Calculated properties

C12H20N2NiO12 (P-1, #2)
functional: r2SCAN+U+rVV10
EFG tensor eigenvalue Vzz for N: -3.17 ×10²¹ V/m²
asymmetry parameter of the electric field gradient at N: 0.77
N quadrupolar coupling constant CQ (absolute value): 1.56 MHz
frequency of the uppermost N NQR line: 1.48 MHz
EFG tensor eigenvalue Vzz for Ni: 2.60 ×10²¹ V/m²
asymmetry parameter of the electric field gradient at Ni: 0.51

Nb2HfMgN4 (P2/m, #10)
functional: r²SCAN
mean atoms-in-molecules (AIM) basin volume for Mg: 4.5 Å3
mean atoms-in-molecules (AIM) basin volume for Hf: 10.3 Å3
mean atoms-in-molecules (AIM) basin volume for Nb: 11.2 Å3
mean atoms-in-molecules (AIM) basin volume for N: 12.2 Å3

tetragonal MnLiO2
functional: r2SCAN+U
formation energy per atom: -2.16 eV/atom
observed: formation enthalpy -836.3 kJ/mol

V6MnGe (Pm-3)
functional: r²SCAN
D(EF): 0.76 per eV per atom

Pt4PdSc5 (P4/mmm, #123)
functional: r²SCAN
bulk resistivity times mean free path along the axis where the product is largest: 10.3 ×10⁻¹⁶ Ω m²

YbNaRb2F6 (R-3, #148)
functional: r²SCAN
mean atoms-in-molecules (AIM) basin volume for Rb: 25.3 Å3
mean atoms-in-molecules (AIM) basin volume for Na: 7.7 Å3
mean atoms-in-molecules (AIM) basin volume for Yb: 11.8 Å3
mean atoms-in-molecules (AIM) basin volume for F: 16.4 Å3

PtIn3Ga3Ge2 (P-62m)
functional: r²SCAN
dNN(Pt–Ga): 2.68 Å
dNN(Ga–Ge): 2.75 Å
dNN(Pt–In): 2.79 Å

Ca4GeN4 (P21/c, #14)
functional: r²SCAN
stiffness coefficient c11: 165 GPa
stiffness coefficient c12: 56.3 GPa
stiffness coefficient c13: 64.6 GPa
stiffness coefficient c22: 184 GPa
stiffness coefficient c23: 37.3 GPa
stiffness coefficient c33: 156 GPa

Sn3Ca4Sr3N2 (Cmmm, #65)
functional: r²SCAN
interband imaginary permittivity ε″ at 0.5 eV: 9.2
interband imaginary permittivity ε″ at 0.75 eV: 5.5
interband imaginary permittivity ε″ at 1 eV: 5.9
interband imaginary permittivity ε″ at 1.25 eV: 7.0
interband imaginary permittivity ε″ at 1.5 eV: 8.2
interband imaginary permittivity ε″ at 2 eV: 9.2

SnAg3F7 (Cm, #8)
functional: r²SCAN
electron band mass: 0.46 m₀

Cs3Ag2Br6 (I4/mmm)
functional: r2SCAN+rVV10
daylight transmission at 10 nm thickness: 91 %
bandwidth of hyperbolic dispersion: 0.66 eV
mean ε2 over 800–2500 nm (interband only, no Drude term): 0.73

RhFeV6 (Cmmm, #65)
functional: r²SCAN
d(log moment)/d(log volume): 7.29
B: 172 GPa